compound, symmetry, case, method, remark, result, lab value
rock salt AgBr, -, -, PBE, -, volume 24.9 Å³/atom, volume = 24.04 Å³/atom (diffraction)
Ge2Al2S5, -, atomically thin sheet, r2SCAN, doubtful: it includes the strain energy of another functional's geometry, formation energy -0.69 eV/atom, -
B2 RhFe, -, -, optB88-vdW, -, computed band gap 0.00 eV, -
Ni3Pt3Fe2, "Cmmm, no. 65", -1.5% strain applied along the [010] axis, MACE-MPA-0 (machine-learned potential), -, "energy relative to the unstrained cell 1.810 meV/atom; uniaxial stress, positive in tension -2.847 GPa", -
ZnAl, Pm-3m, -, PET-MAD-S 1.6 (machine-learned potential), -, volume 15.5 Å³/atom, -
WP, "I41md, no. 109", -, PBEsol, -, density of states within about 0.2 eV of the Fermi level 0.528 states/eV per atom; mean Fermi velocity 4.826 10⁵ m/s; shear modulus (Hill average) 124.1 GPa; Young's modulus (Hill average) 321.4 GPa; elastic constant C11 430.0 GPa; elastic constant C12 205.7 GPa, -
SiTa, "I-4m2, no. 119", fixed SiGa cell, PW91, -, density of states within about 0.2 eV of the Fermi level 0.612 states/eV per atom, -
GeSi6C7, "R3m, no. 160", -, GFN1-xTB (tight binding), -, computed band gap 2.24 eV, -
BN, P-6m2, at 4 GPa, rVV10, -, volume 8.4 Å³/atom, BN (F-43m) at ambient pressure: volume = 5.91 Å³/atom (diffraction)
AlGa2InO6, "R3, no. 146", (0001) plane strained biaxially by -1.2%, LDA, -, computed smallest direct gap 2.948 eV, -
cubic PbCsF3, "Pm-3m, no. 221", -, PBE, -, computed band gap 2.90 eV, -
ordered NiP0.5As0.5, "C2/m, no. 12", -, PBEsol, -, density of states within about 0.2 eV of the Fermi level 0.442 states/eV per atom, -
TiSrO3, "P4mm, no. 99", -, LDA, -, volume 11.5 Å³/atom, TiSrO3 (Pm-3m): volume = 11.91 Å³/atom (diffraction)
CoFe4, "Fmmm, no. 69", sheared by +6.75% between the [100] and [010] axes, MEAM (force field), -, energy relative to the unstrained cell 21.15 meV/atom; shear stress 8.672 GPa, -
PdFeMn, "P3m1, no. 156", -, LDA, not the ground state, density of states within about 0.2 eV of the Fermi level 1.310 states/eV per atom; mean Fermi velocity 2.239 10⁵ m/s; spin polarisation near the Fermi level 4.20 %; largest spin moment on one atom 2.821 μB, -
TiZrSr2O6, "P4/mmm, no. 123", -, r2SCAN, -, mean electron effective mass 0.65 m_e, -
SnGeSeTe, "P4mm, no. 99", +3% strain applied along the [100] axis, SevenNet-l3i5 (machine-learned potential), -, volume 29.4 Å³/atom, -
BiRuO3, R3c, -, PBE, -, lowest optical phonon at the zone centre (negative if imaginary) 73.49 cm⁻¹, -
ordered Hf0.5Ti0.5O2, "I-4m2, no. 119", -, PBE, -, computed band gap 2.27 eV, "Hf0.5Ti0.5O2 (orthorhombic, Pbcn): optical gap = 3.42 eV (nanostructure, nanocrystalline sputtered film, allowed indirect transition, optical transmission)"
ordered In0.5Ga0.5N, "P3m1, no. 156", -4.5% strain applied along the [1-100] axis, PBE, -, lattice constant a 3.300 Å; lattice constant c 5.601 Å; density 6.481 g/cm³; mean distance to the nearest neighbour 2.000 Å; shortest distance from N to its first shell of neighbours 1.941 Å; longest distance from N to its first shell of neighbours 2.192 Å, -
AlCu, P-6m2, -, r2SCAN, without LO-TO splitting, highest zone-center phonon frequency 316 cm-1, -
Cr3WSr4O12, "P4/mmm, no. 123", -, r2SCAN, -, largest spin moment on one atom 2.680 μB, -
ordered Ta0.5Nb0.5C, "P4/mmm, no. 123", -, r2SCAN, -, volume 11.3 Å³/atom, -
GaIn2ScO6, "R3, no. 146", (0001) plane strained biaxially by +1.5%, PBE, -, strain normal to the (0001) plane -1.307 %, -